Calculated properties

Sr2SnO4 (P21/c)
functional: M08-SO
calculated band gap Eg: 6.69 eV
measured: Sr2SnO4 (Cmce): optical gap 4.6 eV (roughly, at an unstated temperature, by optical absorption)

cubic Hf3Al (Pm-3n, No. 223), constrained to the Nb3Al lattice
functional: HSE06
calculated band gap Eg: 0.00 eV

trigonal CoAuCuBi3 (P-3m1, No. 164), pressurized to 6 GPa
functional: PBEsol
calculated band gap Eg: 0.00 eV

triclinic C6H6Br2As2O (P-1, No. 2)
functional: HSE06+D3(BJ)
calculated band gap Eg: 1.39 eV